[PBE0@PBE] Lu2Se3 in Immm, (010) surface, 11.0 Å film: electron affinity = 3.4 eV
[PBE] RbMnBr3 in P63/mmc, (10-10) surface, 19.8 Å film: electron affinity = 3.5 eV
[PBE+D3(BJ)] monoclinic AlBNP(010) surface in No. 8, 7.7 Å thick: electron affinity = 4.0 eV
[HSE06] Si3H, 2D form, H → F in the outermost H layer: electron affinity = 5.6 eV
[PBE] diamond-cubic Ge in Fd-3m, (110) surface, 10.2 Å film, hydrogen-capped: electron affinity = 3.8 eV
[PBEsol] rhombohedral MgCd3S2Te2(11-20) surface in No. 160, 4.3 Å thick: electron affinity = 3.6 eV
[PBEsol] InAlSb2 in P3m1, (11-20) surface, 6.7 Å film: electron affinity = 4.5 eV
[PBE+D3(BJ)] BaAgO2 (barium silver oxide), (001) slab, approximately 9 Å thick, indexed in the ordered unit cell, with Mg on the outermost Ba sites: electron affinity = 4.5 eV
[PBEsol] monoclinic Ga2Al2P3Cl3(100) surface in No. 5, 15.4 Å thick: electron affinity = 4.4 eV
[rev-vdW-DF2] α-germanium monoselenide, 2D form, 1 ML: electron affinity = 3.5 eV; vs expt.: GeSe (Pnma): electron affinity 4.27 eV (ionisation energy less the band gap)
[PBEsol] trigonal CdZnSe2 (cadmium zinc selenide) in No. 156, (11-20) surface, 12.4 Å thick: electron affinity = 4.3 eV
[PBE] alpha-GeTe in R3m, (11-20) surface, 10.6 Å film: electron affinity = 4.2 eV; vs expt.: GeTe (R3m): electron affinity 4.2 eV (2e+20 carriers per cm³, from Al-Al2O3-GeTe junction, tunnelling)
[PBE] In2GaNAs2 in Imm2, (100) surface, 3.9 Å film: electron affinity = 3.8 eV
[HSE06@PBE] trigonal GaAlP2 (gallium aluminum phosphide) in No. 156, (11-20) surface, 5.8 Å thick: electron affinity = 4.3 eV
[PBEsol+D3(BJ)] trigonal In2SeS in No. 164, 2D form, 3L (remark: doubtful): electron affinity = 5.0 eV
[PBEsol] Al2Ga2Te2SeS, 2D form (remark: doubtful): electron affinity = 3.9 eV